Computed values

PBEsol run on Heusler NbRu2Al, biaxially strained by +0.5% in the (001) plane finished: calculated electronic band gap = 0.00 eV
r2SCAN run on Si2 Sn3 (space group Imm2), ε_[010] = -1%, uniaxial (remark: without LO-TO splitting) finished: ω_max(Γ) = 382 1/cm
LDA run on Ti3ZnAl2 (space group P4/mmm) finished: electronic density of states near the Fermi level (within about 0.2 eV) = 0.865 states/eV per atom
MS1 run on Cs1 I6 La1 Tl2 (space group R3) finished: calculated direct band gap = 3.229 eV
HSE06 run on N1 O1 Sb1 (space group Cc) finished: mean distance between the antimony site and the 4 closest atoms = 1.920 Å
r2SCAN run on C2 Ge1 N4 (space group Pn-3m) finished: mean atomic volume = 23.0 Å³ per atom
r2SCAN run on Na2InGaH4 (space group Amm2) finished: calculated electronic band gap = 1.20 eV
HSE06 run on Mg2WO5 (space group Cmcm) finished: calculated electronic band gap = 3.89 eV
r2SCAN run on Ag1 Cl5 Li4 (space group R-3m) finished: ΔEf = -1.78 eV/atom
PBEsol run on Al1 In5 N3 P3 (space group P3m1), +1.8% shear deformation between [0001] and [1-100] finished: electronic density of states near the Fermi level (within about 0.4 eV) = 0.068 states/eV per atom, total energy per atom referenced to zero strain = 0.576 meV atom⁻¹, shearing stress (τ) = 0.535 GPa
r2SCAN run on In1 Nb1 Ti1 (space group I4mm), at the lattice parameters of HfNbIn finished: average distance from each atom to its closest neighbor = 2.936 Å, mean distance between the titanium site and the 14 closest atoms = 3.180 Å
SCAN run on beta-Sn (space group I41/amd), +0.5% uniaxial strain along [001] finished: calculated electronic band gap = 0.00 eV [experimental value: unstrained Sn (I41/amd): band gap 0 eV (a metal, no gap)]